Compound	Symmetry	lab value	Theory	Remark	Result
Ge5HfN8	Pm	-	PBE	-	arithmetic mean of the Voigt and Reuss shear moduli 53.91 GPa; Hill-averaged Young's modulus 144.6 GPa
HgTe	I-4m2	HgTe (F-43m): shear modulus = 14.6 GPa (290 K, Hill average from single-crystal stiffnesses), Young's modulus = 39.4 GPa (290 K, Hill average from single-crystal stiffnesses), Debye temperature = 141.5 K	LDA	doubtful	arithmetic mean of the Voigt and Reuss shear moduli 17.58 GPa; Hill-averaged Young's modulus 47.97 GPa; elastic tensor component C33 70.82 GPa; elastic tensor component C44 26.11 GPa; polycrystalline transverse sound velocity 1.449 km/s; θ_D from elastic constants 152.2 K
GaCu2ScO4	P-3m1	-	PBE	-	arithmetic mean of the Voigt and Reuss shear moduli 48.68 GPa; Hill-averaged Young's modulus 130.7 GPa; elastic tensor component C11 198.5 GPa; elastic tensor component C12 73.38 GPa; elastic tensor component C13 93.44 GPa
Hg2Pb6S3Se5	Pm	-	PET-OMAD-S (machine-learned potential)	-	arithmetic mean of the Voigt and Reuss shear moduli 16.34 GPa; Hill-averaged Young's modulus 42.09 GPa; Hill-averaged Poisson ratio 0.288; polycrystalline P-wave velocity 2.589 km/s; polycrystalline transverse sound velocity 1.412 km/s; θ_D from elastic constants 156.2 K
hexagonal InN	-	C12 = 104 GPa (298 K); InN (P63mc): C11 = 225 GPa (film, grazing-incidence inelastic x-ray scattering), C13 = 108 GPa (film, grazing-incidence inelastic x-ray scattering), C33 = 265 GPa (film, grazing-incidence inelastic x-ray scattering)	PBEsol	doubtful	arithmetic mean of the Voigt and Reuss shear moduli 52.81 GPa; Hill-averaged Young's modulus 140.2 GPa; elastic tensor component C11 212.4 GPa; elastic tensor component C12 107.8 GPa; elastic tensor component C13 88.18 GPa; elastic tensor component C33 222.1 GPa
MgPbSSe	P4/mmm	-	PBEsol	-	arithmetic mean of the Voigt and Reuss shear moduli 34.60 GPa; Hill-averaged Young's modulus 87.08 GPa; elastic tensor component C11 101.5 GPa; elastic tensor component C12 56.13 GPa; elastic tensor component C13 19.46 GPa; elastic tensor component C33 147.6 GPa
ZrNiO3	R3c	-	SevenNet-l3i5 (machine-learned potential)	-	arithmetic mean of the Voigt and Reuss shear moduli 63.19 GPa; Hill-averaged Young's modulus 167.9 GPa; Hill-averaged Poisson ratio 0.328; polycrystalline P-wave velocity 6.641 km/s; polycrystalline transverse sound velocity 3.357 km/s; θ_D from elastic constants 493.2 K
hexagonal diamond Si	P63/mmc	Si (Fd-3m): shear modulus = 64.1 GPa, Young's modulus = 163 GPa	GFN1-xTB (tight binding)	-	arithmetic mean of the Voigt and Reuss shear moduli 44.82 GPa; Hill-averaged Young's modulus 113.9 GPa; elastic tensor component C11 151.0 GPa; elastic tensor component C12 53.50 GPa; elastic tensor component C13 41.49 GPa